We ran SCAN on cubic AgCu2Sb (F-43m, no. 216) (at 2 GPa) and found that its density of states within about 0.2 eV of the Fermi level is 0.282 states/eV per atom and its mean Fermi velocity is 6.283 10⁵ m/s.

We ran PW91 on hexagonal AgGa3 (P63/mmc, no. 194) (remark: doubtful) and found that its density of states within about 0.2 eV of the Fermi level is 0.347 states/eV per atom.

Experimentally, MnCo2Si (Heusler, Fm-3m) at ambient pressure has an ordered moment of 3.57 μB (for Mn). We ran r²SCAN on Heusler MnCo2Si (at 2.5 GPa) and found that its density of states within about 0.2 eV of the Fermi level is 0.272 states/eV per atom, its mean Fermi velocity is 5.811 10⁵ m/s, its spin polarisation near the Fermi level is 99.85 % and its largest spin moment on one atom is 3.038 μB.

We ran LDA on tetragonal Cd5SeTe4 (I4/mmm, no. 139) (-2% axial strain in the [110] direction) and found that its density of states within about 0.2 eV of the Fermi level is 0.418 states/eV per atom.

When orthorhombic Ru2CoNi (Pmm2, no. 25) is calculated with GGA-PBEsol, the density of states within about 0.2 eV of the Fermi level is 1.246 states/eV per atom, the mean Fermi velocity is 2.709 10⁵ m/s, the spin polarisation near the Fermi level is -9.37 %, the largest spin moment on one atom is 1.260 μB, the Drude plasma energy (mean over directions) is 5.256 eV and the resistivity times mean free path, ρλ (mean over directions) is 6.281 10⁻¹⁶ Ω m².

We ran GGA-PBEsol on monoclinic HfTi3Si4 (Pm, no. 6) and found that its density of states within about 0.2 eV of the Fermi level is 0.287 states/eV per atom.

We ran GGA-PBEsol on tetragonal barium iron tantalate (P4/mmm, no. 123) (remark: not the ground state) and found that its density of states within about 0.2 eV of the Fermi level is 0.235 states/eV per atom, its spin polarisation near the Fermi level is -55.94 % and its largest spin moment on one atom is 3.490 μB.

When cubic lanthanum hexaboride (Pm-3m, no. 221) is calculated with GGA-PBE, the density of states within about 0.2 eV of the Fermi level is 0.117 states/eV per atom.

We ran GGA-PBE on rhombohedral Nb5Al2C3 (R-3m, no. 166) (remark: doubtful) and found that its density of states within about 0.2 eV of the Fermi level is 0.330 states/eV per atom.

We ran GGA-PBEsol on a freestanding sheet of FeCoO4 and found that its density of states within about 0.2 eV of the Fermi level is 0.590 states/eV per atom, its spin polarisation near the Fermi level is -85.98 % and its largest spin moment on one atom is 1.883 μB.

When trigonal Co2Pd2SiGe (P3m1, no. 156) is calculated with PBE+rVV10L, the density of states within about 0.2 eV of the Fermi level is 0.654 states/eV per atom.

When MoCoNiSi6 (P3m1) is calculated with GGA-PBE, the density of states within about 0.2 eV of the Fermi level is 0.321 states/eV per atom.

We ran PW91 on orthorhombic ScZrTaV (Pmm2, no. 25) and found that its density of states within about 0.2 eV of the Fermi level is 1.050 states/eV per atom and its mean Fermi velocity is 3.180 10⁵ m/s.

We ran GGA-PBEsol on monoclinic PdCoGeSi (Pm, no. 6) and found that its density of states within about 0.2 eV of the Fermi level is 0.318 states/eV per atom.

When trigonal RhAgCu (P3m1, no. 156) is calculated with r²SCAN, the density of states within about 0.2 eV of the Fermi level is 0.809 states/eV per atom.

When rhombohedral Sb2Ga3N3As2 (R3m, no. 160) is calculated with LDA, the density of states within about 0.2 eV of the Fermi level is 0.187 states/eV per atom.

We ran GGA-PBE on cubic LiRhAl2 (Fm-3m, no. 225) and found that its density of states within about 0.2 eV of the Fermi level is 0.376 states/eV per atom and its mean Fermi velocity is 8.021 10⁵ m/s.

Measurements on Co (Fm-3m) find a Young's modulus of 199.7 GPa (β (fcc), 298 K) and a C11 of 225 GPa (298 K). Measurements on Co (P63/mmc) find a shear modulus of 80 GPa (298 K). When cubic cobalt metal (Fm-3m, no. 225) is calculated with GGA-PBE, the density of states within about 0.2 eV of the Fermi level is 1.188 states/eV per atom, the mean Fermi velocity is 3.698 10⁵ m/s, the spin polarisation near the Fermi level is -74.43 %, the shear modulus (Hill average) is 101.7 GPa, the Young's modulus (Hill average) is 262.8 GPa and the elastic constant C11 is 292.8 GPa.

Experimentally, unstrained NiO (Fm-3m) has an ordered moment of 1.698 μB (for Ni, 300 K, neutron powder diffraction). When NiO (Fm-3m) (-0.8% biaxial strain in the (110) plane) is calculated with GGA-PBEsol (remark: not the ground state), the density of states within about 0.2 eV of the Fermi level is 0.748 states/eV per atom, the mean Fermi velocity is 3.099 10⁵ m/s, the spin polarisation near the Fermi level is -8.26 % and the largest spin moment on one atom is 1.306 μB.

When orthorhombic TiVGe4 (F222, no. 22) is calculated with SCAN, the density of states within about 0.2 eV of the Fermi level is 0.441 states/eV per atom.

We ran LDA on orthorhombic ScZrCo2In (Cmmm, no. 65) (at 5 GPa) and found that its density of states within about 0.2 eV of the Fermi level is 0.937 states/eV per atom.

When cubic AlFe2Si (Fm-3m, no. 225) is calculated with WC, the density of states within about 0.2 eV of the Fermi level is 0.777 states/eV per atom and the mean Fermi velocity is 3.209 10⁵ m/s.

We ran r²SCAN+rVV10 on NiAs-type MoN (P63/mmc) and found that its density of states within about 0.2 eV of the Fermi level is 0.443 states/eV per atom and its mean Fermi velocity is 7.282 10⁵ m/s.

We ran GGA-PBE on rhombohedral HfNb2VC4 (R3m, no. 160) (biaxially strained by -0.5% in the (0001) plane) and found that its density of states within about 0.2 eV of the Fermi level is 0.407 states/eV per atom, its energy relative to the unstrained cell is 0.985 meV/atom and its mean in-plane stress, positive in tension is -2.880 GPa.

We ran GGA-PBE on white tin (elemental tin) (biaxially strained by +3% in the (001) plane) and found that its density of states within about 0.2 eV of the Fermi level is 0.534 states/eV per atom, its mean Fermi velocity is 12.14 10⁵ m/s and its mean in-plane stress, positive in tension is 2.461 GPa.

When orthorhombic ZnNiB (Pmn21, no. 31) is calculated with GGA-PBE, the density of states within about 0.2 eV of the Fermi level is 0.352 states/eV per atom.

We ran PW91 on cubic TiTa (Pm-3m, no. 221) and found that its density of states within about 0.2 eV of the Fermi level is 1.957 states/eV per atom and its mean Fermi velocity is 3.821 10⁵ m/s.

When CoNiGeSi (P21/m) is calculated with r²SCAN, the density of states within about 0.2 eV of the Fermi level is 0.348 states/eV per atom.

When monoclinic Rh2NiCu (Cm, no. 8) (+1.5% axial strain in the [100] direction) is calculated with AM05, the density of states within about 0.2 eV of the Fermi level is 1.491 states/eV per atom and the mean Fermi velocity is 2.068 10⁵ m/s.

We ran LDA on trigonal SnGe6C (P3m1, no. 156) and found that its density of states within about 0.2 eV of the Fermi level is 0.165 states/eV per atom.

When orthorhombic CrMnAs2 (Pnnm, no. 58) is calculated with GGA-PBEsol, the density of states within about 0.2 eV of the Fermi level is 0.637 states/eV per atom, the spin polarisation near the Fermi level is -4.33 % and the largest spin moment on one atom is 2.485 μB.

When B2 ScAg (Pm-3m) is calculated with GGA-PBEsol, the density of states within about 0.2 eV of the Fermi level is 0.844 states/eV per atom, the mean Fermi velocity is 4.381 10⁵ m/s, the shear modulus (Hill average) is 34.63 GPa, the Young's modulus (Hill average) is 92.33 GPa, the elastic constant C11 is 119.6 GPa and the elastic constant C12 is 78.43 GPa.